Calculated properties

crystal & space group & system & method & remark & result & expt. \\
\hline
WN & P63mc & +1% biaxial strain in the (0001) plane & MACE-MPA-0 (machine-learned potential) & - & volume per atom 12.0 A^3/atom & unstrained WN (P-6m2): volume 10.23 Å³/atom (diffraction) \\
PbZnSeTe & R3m, rhombohedral & - & GGA-PBEsol & - & volume per atom 25.4 A^3/atom & - \\
SrAgFeO3 & P2/m, monoclinic & - & r²SCAN & - & net magnetic moment μ 0.50 μB/atom & - \\
HfTaB2 & P4/mmm, tetragonal & cell parameters taken from HfTaC2 & r²SCAN & - & lowest zone-center optical phonon frequency (negative if imaginary) 156.1 cm⁻¹ & - \\
Ga2PAs & P3m1 & - & PET-OMAD-S (machine-learned potential) & - & volume per atom 21.4 A^3/atom & - \\
rock salt PbSe & Fm-3m, cubic & - & rev-vdW-DF2 & - & directional harmonic mean hole mass ⟨1/mh*⟩⁻¹ 0.117 mₑ & hole mass 0.34 m_e (halite) \\
InBNP & P3m1, trigonal & - & r²SCAN & - & volume per atom 13.9 A^3/atom & - \\
B2NAs & R3m, rhombohedral & - & GGA-PBE & doubtful: it includes the strain energy of another functional's geometry & ΔEf 0.17 eV atom⁻¹ & - \\
SrLaGaO4 & I4mm & +1% uniaxial strain along [110] & LDA & - & conduction-band effective mass 0.66 mₑ & - \\
ScTaCl8 & P2, monoclinic & - & LDA & - & conduction-band effective mass 2.54 mₑ & - \\
face-centered cubic Cu & - & - & GGA-PBE & - & density of states within about 0.2 eV of the Fermi energy 0.305 states/eV per atom; ⟨vF⟩ 10.89 10⁵ m/s; Voigt–Reuss–Hill shear modulus 50.13 GPa; E_Hill 134.1 GPa; elastic modulus C11 172.5 GPa; elastic modulus C12 120.8 GPa & shear modulus 47 GPa (298 K), Young's modulus 117 GPa (bulk material), C11 168 GPa (single crystal, 300 K), C12 121 GPa (fcc, single crystal) \\
InGaSSe & P3m1 & +3% biaxial strain in the (0001) plane & HSE06@PBE & doubtful: a single step from semilocal orbitals may not be sound here & computed minimum direct energy gap 0.776 eV & - \\